- cubic BaPbGe$_2$O$_6$ (space group Fm-3m, no. 225): HSE12 mean atomic volume 11.5 Å³ per atom
- orthorhombic CaLaIrNi (space group Amm2, no. 38): PET-OMat-S (machine-learned potential) mean atomic volume 23.2 Å³ per atom
- rhombohedral BTeF (space group R3m, no. 160): rev-vdW-DF2 mean atomic volume 20.1 Å³ per atom
- rhombohedral InB$_4$NSb$_4$ (space group R3m, no. 160): HSE06 mean atomic volume 17.6 Å³ per atom
- orthorhombic Ti$_3$In (space group Fmmm, no. 69): r2SCAN+D3(BJ)-ATM mean atomic volume 17.8 Å³ per atom
- cubic Nb$_2$CrMn (space group Fm-3m, no. 225), uniaxial strain ∥ [001]: +1%: HISS mean atomic volume 14.4 Å³ per atom
- α-Sn (space group Fd-3m), +1% biaxial strain in the (110) plane: HSE06 mean atomic volume 35.7 Å³ per atom [measured: unstrained Sn (Fd-3m): volume = 34.19 Å³/atom (diffraction)]
- monoclinic Ag$_2$MgSiO$_4$ (space group C2/m, no. 12): TM mean atomic volume 11.2 Å³ per atom
- Zr8In (space group I4/mmm): LDA mean atomic volume 21.4 Å³ per atom
- monoclinic In$_3$Se$_2$S$_2$ (space group C2/m, no. 12): GGA-PBEsol mean atomic volume 23.3 Å³ per atom
- BaSrPb4Te6 (space group C2/m): r²SCAN mean atomic volume 37.0 Å³ per atom
- V10CrMo (space group C2/m): r²SCAN mean atomic volume 13.3 Å³ per atom
- tetragonal CdSnZn$_2$Te$_4$ (space group I-4, no. 82): vdW-DF-cx mean atomic volume 34.4 Å³ per atom
- InSn (space group P4/mmm), -1% uniaxial strain along [100]: LDA (remark: doubtful: the k-mesh, or the interpolation on it, may be too coarse) mean atomic volume 25.4 Å³ per atom
- FeC2N2SeS (space group Cm): vdW-DF2 (remark: not the ground state; doubtful: the cell isn't fully relaxed) mean atomic volume 18.5 Å³ per atom
- rhombohedral Li$_4$RaSb$_2$ (space group R-3m, no. 166), ε$_{biax}$ = +1% in the (0001) plane: revTPSS mean atomic volume 26.0 Å³ per atom